crystal	space group	case	functional	result	experiment
W4Mo2C3Si3	P3m1, No. 156	-	r2SCAN meta-GGA	cell length a 2.974 Å; cell parameter along the c axis 19.52 Å; density ρ 11.63 g/cm3; average nearest-neighbor distance ⟨dNN⟩ 2.327 Å	-
SrMgZnAl	F-43m	at 1.5 GPa	DFT (PBEsol)	cell length a 7.059 Å; density ρ 3.857 g/cm3; average nearest-neighbor distance ⟨dNN⟩ 3.057 Å	-
AuZn5	P-62m	at 2.5 GPa	r2SCAN meta-GGA	cell length a 4.752 Å; cell parameter along the c axis 4.356 Å; density ρ 10.21 g/cm3; average nearest-neighbor distance ⟨dNN⟩ 2.687 Å; minimum first-shell distance around Au 2.719 Å; d_max from Au to its first coordination shell 2.744 Å	-
Mg2LaZn2	I4/mmm, No. 139	-	r2SCAN meta-GGA	cell length a 4.371 Å; cell parameter along the c axis 12.02 Å; density ρ 4.602 g/cm3; average nearest-neighbor distance ⟨dNN⟩ 2.787 Å; minimum first-shell distance around Mg 2.805 Å; d_max from Mg to its first coordination shell 3.091 Å	-
GaScIn2N4	I4/mmm, No. 139	P = 8 GPa	HSE06 hybrid DFT	cell length a 4.495 Å; cell parameter along the c axis 8.790 Å; density ρ 7.485 g/cm3; average nearest-neighbor distance ⟨dNN⟩ 2.163 Å; mean Ga-site bond distance (CN = 6) 2.195 Å	-
CuAgCdSiS2Te2	C2	-	r2SCAN meta-GGA	cell length a 8.299 Å; b 11.28 Å; cell parameter along the c axis 5.845 Å; density ρ 5.267 g/cm3; average nearest-neighbor distance ⟨dNN⟩ 2.384 Å; conventional unit cell angle β 133.3 deg	-
Mn2CoSn	F-43m, No. 216	+2.4% uniaxial deformation along [111]	r2SCAN meta-GGA	cell length a 6.226 Å; density ρ 7.919 g/cm3; average nearest-neighbor distance ⟨dNN⟩ 2.668 Å; minimum first-shell distance around Sn 2.682 Å; d_max from Sn to its first coordination shell 2.736 Å; ⟨ε⊥⟩ -0.688 %	unstrained Mn2CoSn (F-43m): a = 6.059 Å (polycrystal, powder XRD)
KLiCu2Br4	I222	-	HSE06 hybrid DFT	cell length a 6.823 Å; b 8.044 Å; cell parameter along the c axis 8.581 Å; density ρ 3.475 g/cm3; average nearest-neighbor distance ⟨dNN⟩ 2.472 Å; minimum first-shell distance around Cu 2.283 Å	-
PdAgO2	Pmmm, No. 47	-	r2SCAN meta-GGA	cell length a 2.998 Å; b 3.355 Å; cell parameter along the c axis 5.420 Å; density ρ 7.503 g/cm3; average nearest-neighbor distance ⟨dNN⟩ 2.048 Å; minimum first-shell distance around Pd 2.007 Å	-
ilmenite-type calcium metastannate	-	-	r2SCAN meta-GGA	cell length a 5.516 Å; cell parameter along the c axis 15.34 Å; density ρ 5.099 g/cm3; average nearest-neighbor distance ⟨dNN⟩ 2.107 Å; minimum Sn–neighbor distance d_min 2.059 Å	a = 5.487, c = 15.287 Å (diffraction); CaSnO3 (perovskite type, Pnma): density 5.572 g/cm³ (X-ray cell volume)
CsRbK4Te2H2	I4/mmm, No. 139	-3% uniaxial deformation along [110]	r2SCAN meta-GGA	cell length a 7.658 Å; cell parameter along the c axis 11.24 Å; density ρ 3.188 g/cm3; average nearest-neighbor distance ⟨dNN⟩ 2.941 Å; minimum first-shell distance around Te 3.829 Å; d_max from Te to its first coordination shell 3.940 Å	-
CsRb2InBr3Cl	Pm, No. 6	+0.8% biaxial strain parallel to (001)	r2SCAN meta-GGA	cell length a 8.448 Å; b 4.933 Å; cell parameter along the c axis 8.367 Å; density ρ 3.497 g/cm3; average nearest-neighbor distance ⟨dNN⟩ 3.326 Å; minimum first-shell distance around Cl 3.247 Å	-